* WSnCu2O6 [R-3]: PET-OMat-S (machine-learned potential) bulk modulus 177 GPa
* Ni16Eu6Si7 [Fm-3m]: PBE+U largest on-site spin moment 6.740 μ_B
* IrRu3O8 [C2/m], -1.5% (001) biaxial strain: r²SCAN volume per atom 10.4 Å^3/atom
* HfSTe, freestanding sheet: GGA-PBEsol softest optical mode frequency at q = 0 (negative if unstable) 90.81 cm^-1
* Ge3C [P3m1]: r²SCAN lattice parameter along the a axis 3.604 angstrom, unit-cell edge length c 6.085 angstrom, mass density 5.577 g/cm^3, mean nearest-neighbour distance 2.126 angstrom
* InGaN2 [P3m1], +1% uniaxial strain along [0001], other dimensions held: HSE06@PBE calculated E_g (direct) 1.195 eV; vs experiment: In0.5Ga0.5N (alloy, wurtzite, P63mc): band gap = 1.75 eV (film, 295 K, optical absorption)
* ordered Zn2Ge0.5Si0.5O4 [I-4], shear strain of +3.6% between the [001] and [100] directions: GGA-PBEsol strain energy per atom 2.913 meV/atom, τ 2.214 GPa
* TlSbPF [R3m], uniaxial ε_[1-100] = +1.5%, ε_⊥ = 0: LDA (remark: doubtful: it relaxed to a cell whose proportions differ from the given one's by over 8%) strain energy per atom 1.535 meV/atom, uniaxial stress (+ tensile, − compressive) 1.480 GPa
* WSe3 [P4/ncc]: PBE+D3(BJ) lattice parameter along the a axis 6.203 angstrom, unit-cell edge length c 11.60 angstrom, mass density 6.263 g/cm^3, mean nearest-neighbour distance 2.355 angstrom, smallest separation between any tungsten atom and another atom 2.251 angstrom
* Ta6AsP5 [P-62m], +2% uniaxial strain parallel to [0001]: GGA-PBEsol lattice parameter along the a axis 5.629 angstrom, unit-cell edge length c 6.880 angstrom, mass density 11.57 g/cm^3, mean nearest-neighbour distance 2.525 angstrom, minimum first-shell coordination distance d_min of P 2.512 angstrom, maximum first-shell bond length around phosphorus 2.549 angstrom
* FeCoPtNi [Pmmm]: GGA-PBEsol mean density of states in a window of roughly ±0.2 eV centred on E_F 0.730 states/eV per atom, mean Fermi velocity ⟨v_F⟩ 3.666 10⁵ m/s, near-E_F spin polarization -39.65 %, largest on-site spin moment 2.847 μ_B
* In2BPAs2 [I-4m2]: r2SCAN+D3(BJ) (remark: doubtful: the gap is so narrow that the bands may be crossed or inverted) calculated E_g (direct) 0.025 eV
* TiWO4 [Cmmm], +0.75% (001) biaxial strain: GGA-PBE calculated E_g 0.00 eV
* In2ClI [Amm2], +1.5% uniaxial strain along [010], other dimensions held: rev-vdW-DF2 calculated E_g (direct) 1.270 eV
* Ti2PbCaO6 [P4mm], -1.2% uniaxial strain parallel to [110]: GGA-PBEsol m_e* 0.71 mₑ
* TiBr3, sheet, -0.75% biaxial strain in its plane: MS2 (remark: doubtful: the run may have ended in a false, metastable or unconverged electronic or spin state) largest on-site spin moment 0.899 μ_B
* BiSn [Cmce], uniaxial ε_[010] = -2.25%, ε_⊥ = 0: GGA-PBE mean nearest-neighbour distance 3.212 angstrom, minimum first-shell coordination distance d_min of Sn 3.104 angstrom, maximum first-shell bond length around tin 3.681 angstrom
* ordered AlSe0.5S0.5 [P-6m2]: LDA volume per atom 22.3 Å^3/atom
* V2RbO5 [Pmmn]: GGA-PBE (remark: doubtful) reciprocal of the direction-averaged inverse hole effective mass 4.625 mₑ
* beta-trisilicon tetranitride, +2% (0001) biaxial strain: CHGNet 0.3.0 (machine-learned potential) volume per atom 11.0 Å^3/atom; vs experiment: unstrained Si3N4 (P63/m): volume = 10.39 Å³/atom (200 K, diffraction)
* ordered CaTe0.5Se0.5 [P4mm], P4mm ordering, 50% unlike pairs: MACE-MPA-0 (machine-learned potential) formation enthalpy -1.83 eV per atom
* K5PH2 [P4/mmm]: HSE06@PBE calculated E_g (direct) 1.230 eV
* ScGaCu2O4 [P-3m1]: HSE calculated E_g (direct) 3.653 eV
* titanium monosilicide [Cmmm], -1.6% uniaxial strain parallel to [001]: r²SCAN calculated E_g 0.00 eV; vs experiment: unstrained TiSi (Pnma): band gap = 0 eV (metallic, no gap)
* PtZnO3 [Cmcm], under 6 GPa: RPBE m_e* 1.01 mₑ
* hafnium(IV) sulfide, freestanding sheet, uniaxial strain ε_xx = +1%, x ∥ shortest lattice vector: HSEsol ionization potential 7.03 eV
* Ti2LaKO6 [P4/mmm]: GGA-PBE (remark: doubtful: it includes the strain energy of another functional's geometry) formation enthalpy -3.03 eV per atom
* PdFe3 [P-6m2]: PET-OMat-S (machine-learned potential) softest optical mode frequency at q = 0 (negative if unstable) 105.7 cm^-1
* CuPt-ordered GaAs0.5Sb0.5, under 6 GPa: GGA-PBEsol mean density of states in a window of roughly ±0.2 eV centred on E_F 0.017 states/eV per atom
* Sc5N4P [R-3m], +3% (11-20) biaxial strain: GGA-PBE mean density of states in a window of roughly ±0.2 eV centred on E_F 0.174 states/eV per atom, average of the two in-plane principal stresses (tension taken as positive) 8.940 GPa
* PbSi2N4 [P21/m]: GFN1-xTB (tight binding) transverse acoustic velocity v_T in polycrystalline form 2.828 km/s, Debye temperature Θ_D from the average sound velocity 393.5 K
* ordered In0.5Ga0.5As0.5Sb0.5 [Ima2]: GGA-PBEsol volume per atom 28.4 Å^3/atom